crystal  symmetry  system  method  remark  result  observed
cubic Laves phase Co2Sc  -  -  vdW-DF2  -  magnetic moment per atom 0.57 μB per atom  -
calcite-type BO3V  -  -  SCAN  -  mean atomic volume 8.9 Å³ per atom  volume 8.64 Å³/atom (diffraction)
rhombohedral Sb2Te3  -  -  LAK  -  unit-cell parameter a 4.406 Å; unit cell dimension c 32.694 Å  a = 4.264, c = 30.458 Å (trigonal, quintuple-layer structure)
sanbornite (BaO5Si2)  -  -  HSE06+D3  -  electronic part of the relative permittivity (ε_el) 2.59  -
Hg2Pt  P4/mmm, No. 123  -  B3LYP  -  ΔE_f -0.03 eV per atom  formation enthalpy -5.5 kcal/mol
orthorhombic GaLaO3  -  -  MS2  -  calculated bandgap energy 3.91 eV  band gap 4.4 eV (orthorhombic perovskite)
marcasite FeTe2  Pnnm  -  r2SCANh  -  magnetic moment per atom 0.00 μB per atom  -
Ni5Pr  P6/mmm, No. 191  -  DFT (PBE)  4f moments left out  Ni spin moment 0.38 Bohr magnetons  -
γ'-CMo  -  -  HSEsol  -  unit-cell parameter a 2.988 Å; unit cell dimension c 10.431 Å  a = 2.932, c = 10.97 Å (γ′, hexagonal, x-ray diffraction)
spinel CdFe2O4  Fd-3m  on the r2SCAN+U structure  PBEsol-1/2  -  calculated bandgap energy 1.49 eV  band gap 2.3 eV (n-type electrode)
orthorhombic LaO3Rh  -  -  optB86b-vdW  -  ΔE_f -2.32 eV per atom  -
As2CuO4  P42/mbc, No. 135  -  optB86b-vdW  -  mean atomic volume 14.9 Å³ per atom  volume 14.65 Å³/atom (diffraction)
BeAl6O10  P21/c  -  HSE06+D3  -  calculated bandgap energy 7.68 eV  -
CsCl-type PtSc  -  -  DFT (PBE)  -  mean atomic volume 18.0 Å³ per atom  volume 17.45 Å³/atom (diffraction)
Cs2O4S  Pnma, No. 62  -  r2SCAN meta-GGA  -  unit-cell parameter a 8.281 Å; unit cell dimension c 10.959 Å  a = 8.239, b = 6.256, c = 10.937 Å (diffraction, on the paper's own axes)
BaCrO4  Pnma  on the r2SCAN structure  LAK  -  calculated bandgap energy 3.34 eV  band gap 2.63 eV (powder, UV-visible diffuse reflectance)
Ba3GeS5  Pnma, No. 62  -  r2SCAN+rVV10  -  energy required to separate the solid into free neutral atoms 4.81 eV per atom  -
alpha-As2Te3  C2/m, No. 12  -  LAK  -  elastic stiffness c33 26.5 GPa; elastic stiffness c44 14.4 GPa; elastic stiffness c66 4.5 GPa  -
Sr(OH)2  Pnma  -  r2SCAN meta-GGA  -  mean atomic volume 11.6 Å³ per atom  -
B2 CoZr  -  -  DFT (PBE)  in its own antiferromagnetic order  magnetic moment per atom 0.00 μB per atom  -
K2Mn(SO4)2·2H2O  P-1, No. 2  -  DFT-LDA  -  ΔE_f -1.74 eV per atom  K2Mn(SO4)2(H2O)2 (phase not stated): formation enthalpy -743.7 kcal/mol (298 K)
3R-CuInO2  -  -  BLYP  -  mean atomic volume 14.8 Å³ per atom  volume 13.60 Å³/atom (diffraction)
marcasite-type FeSe2  -  -  r2SCAN, at 300 K with vibrations  -  mean atomic volume 16.6 Å³ per atom  volume 16.61 Å³/atom (diffraction)
OTl2  R-3m, No. 166  -  RPBE  it relaxed far from the starting structure  mean atomic volume 35.5 Å³ per atom  volume 22.51 Å³/atom (diffraction)